First-principles data

With DFT-PBEsol, we obtain for the (0001) face of D019 Ir₃W a work function of 5.48 eV. With DFT-r2SCAN, we obtain for Rh₄Mo₃ [#71] a K_0 of 287 GPa. With the study of a molecule's splitting in DFT (r2SCAN, on a path from the gas that only a learned potential relaxed), we obtain for the (110) face of CsCl-type InLa [#221] (remark: on (110)) a r2SCAN H₂(g) dissociative chemisorption barrier of 0 eV. Measurements on Ag2ZnSiS4 (Pc) find an optical gap of 3.28 eV (at an unstated temperature, by diffuse reflectance spectroscopy). Calculations on Ag2ZnSiS4 [Pc] with DFT-HSE06 yield a theoretical smallest valence-to-conduction band separation at the same k-point of 3.07 eV and a theoretical band gap with SOC of 2.95 eV. Calculations on Ga₃Co₆Fe [#11] with DFT-r2SCAN yield an E_f of -0.15 eV/atom. Calculations on Nd2ZnPtO6 [P21/c] with HSE06 with spin-orbit coupling where it matters, at 300 K (remark: without spin-orbit coupling) yield an electron density-of-states effective mass (HSE06) of 1.99 m_e. Calculations on NbTi₂O₆ [#136] with PBE0 yield a theoretical smallest valence-to-conduction band separation at the same k-point of 2.17 eV, a volumetric mass density of 4.81 g/cm3 and an energy above the convex hull of competing phases of 15 meV per atom. With DFT-r2SCAN, we obtain for rhodarsenide (Rh₂As) a modulus of elasticity in shear of 44 GPa and an E of 123 GPa. Calculations on Ga at an interstitial site in Bi₄Cu₃La₃ [#220] with the study of a defect (r2SCAN+rVV10, against HSE06's band edges) yield a defect formation energy E_f (E_F at midgap, most favorable chemical potentials) of 3.26 eV and a ΔE_f of the interstitial (E_F at mid-gap, μ of the pure element) of 2.77 eV. Calculations on a neutral Ca vacancy in TlCaBr3 [Cmcm] with r2SCAN+rVV10 yield a M_tot(with vacancy) − M_tot(pristine) of 0.00 μB. With DD-r2SCANH with spin-orbit coupling, we obtain for AgCu₇P₁₆ [#1] a theoretical band gap of 1.31 eV. With DFT-r2SCAN, we obtain for CaB₂C₂ [#140] a volumetric mass density of 2.70 g/cm3, an energy above the convex hull of competing phases of -71 meV per atom and a cohesive energy of the solid of 6.37 eV/atom. With DFT-r2SCAN, we obtain for Ni₇Mn₃Ge₂ [#139] a magnetic moment per atom of 1.28 μB per atom. Calculations on AlCsS₃ [#14] with DFT-HSE06 yield a theoretical band gap of 3.72 eV. With DFT-r2SCAN, we obtain for Ru₂BaGe₂ [#139] a volume of 21.3 Å3/atom. Calculations on ScTeI [Pmmn] with rev-vdW-DF2 yield a volumetric mass density of 4.99 g/cm3 and an energy above the convex hull of competing phases of 7 meV per atom. Experiment gives SiO2 (P42/mnm) an optical gap of 8.75 eV (single crystal, 290 K, optical absorption threshold). With DFT-HSE06, we obtain for SiO2 [I-42d] a theoretical smallest valence-to-conduction band separation at the same k-point of 7.86 eV. With DFT-HSE06, we obtain for ThNI [P4/nmm] a theoretical smallest valence-to-conduction band separation at the same k-point of 3.72 eV and a theoretical band gap with SOC of 3.43 eV. Calculations on Ca11Al14O32 [C2] with DFT-r2SCAN yield a modulus of elasticity in shear of 51 GPa and an E of 130 GPa. Calculations on Mg₄GeSi [#166] with r2SCAN+rVV10 yield a degree of elongation of the equilibrium particle shape of 1, a flatness of the Wulff polyhedron of 1, a largest {hkl} Wulff area fraction of 75 %, a weighted surface energy of the Wulff shape of 0.77 J m-2, an energy of formation of a 5 nm nanocrystal of -0.134 eV/atom and a Wadell sphericity of the Wulff polyhedron of 0.846. Calculations on Ne at an interstitial site in fluorite-type cobalt disilicide with DFT-r2SCAN yield an interstitial neon binding energy of -5.09 eV, a relaxation volume Ω_rel of an interstitial neon atom of 11.2 Å^3 and a net spin moment change of the simulation cell after inserting one neon atom of 0.00 μB. Calculations on BiGeTe3 [R-3] with r2SCAN+rVV10 yield a volume of 33.9 Å3/atom. With r2SCAN+rVV10, we obtain for ZnHgGe₂Sb₄ [#82] a volume of 29.5 Å3/atom. Calculations on AlNiTi₂ [#139] with DFT-r2SCAN yield a volumetric mass density of 5.17 g/cm3, an energy above the convex hull of competing phases of 24 meV per atom, a cohesive energy of the solid of 4.85 eV/atom and a density of states at the Fermi level of 0.73 per eV per atom.